According to PET-OMat-S (machine-learned potential), PtPdTi₂Ge₄ (Pm) has a lowest zone-centre optic mode frequency (negative when imaginary) of 64.06 1/cm.

According to PET-MAD-S 1.6 (machine-learned potential), AgCuAl₂ (Pmm2) has a ΔH_f of -0.05 eV atom⁻¹.

At the DFT-r2SCAN level, LiVS2 (C2/m) shows a volume of 15.8 Å^3/atom. In experiments on LiVS2 (P-3m1), the volume is 15.19 Å³/atom (diffraction).

According to optB88-vdW, Sn₃S₂Se (Immm) has a volume of 26.7 Å^3/atom.

According to PET-OMAD-S (machine-learned potential), CaAl2Si2-type BaCd₂As₂ has a volume of 26.8 Å^3/atom.

According to PET-OMat-S (machine-learned potential), β-Fe₂PO₅ (uniaxial strain ∥ [110]: -1%) (remark: doubtful: this method may have relaxed the cell to another structure than the given one) has a volume of 11.5 Å^3/atom. When unstrained Fe2PO5 (I41/amd) is measured, the volume is 11.13 Å³/atom (17 K, diffraction).

At the r2SCAN+D3(BJ)-ATM level, In₄SbN₃ (P4̄3m) shows a Poisson's ratio (Voigt–Reuss–Hill average) of 0.369, a Vickers hardness (empirical model) of 4.283 GPa, a polycrystalline P-wave velocity of 4.532 km/s, a polycrystalline transverse sound velocity of 2.064 km/s and a θ_D from elastic constants of 257.7 K.

According to optB88-vdW, Cs2NaFeF6 (Fm-3m) has a magnetization M of 0.50 μ_B/atom.

According to DFT-PBEsol, GaAl4As5 (R3m) has a ΔH_f of -0.41 eV atom⁻¹.

At the MACE-MPA-0 (machine-learned potential) level, AgZn (P4/mmm) (initial space group P4/mmm) (remark: doubtful) shows a ΔH_f of -0.05 eV atom⁻¹. Experimentally, AgZn (Pm-3m) has a formation enthalpy of -13 kJ/mol.

According to DFT (LDA), Na₂SO₄-V (uniaxial strain ∥ [100]: +3%) has a distance from sodium to the furthest atom in its first coordination sphere of 2.434 Å and a strain averaged over the two transverse directions of -0.776 %.

At the DFT-PBE level, GeSi13 (R3m) (+1% biaxial strain in the (0001) plane) shows a calculated E_g (direct) of 1.115 eV.

At the PET-OMAD-S (machine-learned potential) level, GaAl (R-3m) (-3% biaxial strain in the (0001) plane) shows a volume of 16.3 Å^3/atom.

According to DFT-r2SCAN, TaW₂ (Fmmm) ((001) biaxial strain, ε_∥ = +1.5%, ε_⊥ = 0) (remark: without LO-TO splitting) has a highest optical phonon frequency at Γ of 186 1/cm.

At the DFT-PBE level, 4H-SiC (P63mc) (-1.2% biaxial strain in the (0001) plane) shows a volume of 10.3 Å^3/atom. In experiments on unstrained SiC (R3m), the volume is 10.33 Å³/atom (diffraction).

At the r2SCAN+D3(BJ) level, Cs2AuPBr6 (P4/mmm) (on the lattice of Cs2AuPI6) (remark: doubtful: the k-mesh, or the interpolation on it, may be too coarse) shows a D(E) averaged from about 0.2 eV below to about 0.2 eV above E_F of 0.169 states/eV per atom.

According to optB88-vdW, ordered YRe₂Si₀.₅Ge₀.₅C (Amm2) (at 12 GPa) has a D(E) averaged from about 0.2 eV below to about 0.2 eV above E_F of 0.480 states/eV per atom.

According to DFT (LDA), Tl₂SbCl (P6̄m2) has a D(E) averaged from about 0.2 eV below to about 0.2 eV above E_F of 0.439 states/eV per atom.

According to PBE+D3(BJ), CuGaBr₄ (C2/m) (uniaxial strain ∥ [010]: +1%) (remark: doubtful) has a stress along the uniaxial loading direction (positive for tension) of 0.429 GPa.

At the WC level, MnHg2Pb2 (Fmmm) shows a calculated bandgap of 0.00 eV.

According to DFT-PBE, Mo₂P₃F₃ (Cmmm) (at 1.5 GPa) has a volume of 20.3 Å^3/atom.

At the DFT-r2SCAN level, Sr3MgSi8 (R32) shows a volume of 22.3 Å^3/atom.

According to DFT-HSE06, HfTi2SiO8 (Pm) has a calculated E_g (direct) of 3.342 eV.

At the DFT (LDA) level, ordered Hf₀.₅Zr₀.₅NbW (Pmma) (in the HfZrV₂W₂ lattice) shows an average nearest-neighbor distance ⟨d_NN⟩ of 2.734 Å and an average distance from the Nb site to its 6 nearest neighbors of 2.593 Å.

According to MACE-MPA-0 (machine-learned potential), CaAgAs (P63/mmc) has a volume of 22.7 Å^3/atom. As measured, CaAgAs (P-62m) has a volume of 21.32 Å³/atom (diffraction).

At the DFT-HSE06 level, ZrSe₂ (P3̄m1) (at 3 GPa) shows a calculated E_g (direct) of 1.539 eV. Experiment gives ZrSe2 (P-3m1) at ambient pressure a smallest direct gap of 1.61 eV.

According to HSEsol, calcite-type InBO₃ has a calculated E_g (direct) of 5.089 eV.

According to optB86b-vdW, ordered In₀.₂₅Ga₀.₂₅Al₀.₅N (P4̄2m) (at 7.5 GPa) has a lowest zone-centre optic mode frequency (negative when imaginary) of 151.2 1/cm.

At the DFT-PBEsol level, ordered SrZr₀.₅Ti₀.₅O₃ (Fm3̄m) shows a lowest zone-centre optic mode frequency (negative when imaginary) of -143.4 1/cm, an average electronic part of the relative permittivity of 5.350, a static refractive index n(0) averaged over directions of 2.313 and an extraordinary minus ordinary refractive index of 0.000.

At the DFT-PBE level, Be2C (Fm-3m) shows a volume of 6.8 Å^3/atom. Measurements on it find a volume of 6.77 Å³/atom (diffraction).

According to DFT-PBE, ordered In₀.₅Al₀.₅As₀.₂₅Sb₀.₇₅ (Pmm2) has a volume of 31.4 Å^3/atom.

According to DFT-PBEsol, Hf4Si3Ge (P2/m) has a volume of 17.3 Å^3/atom.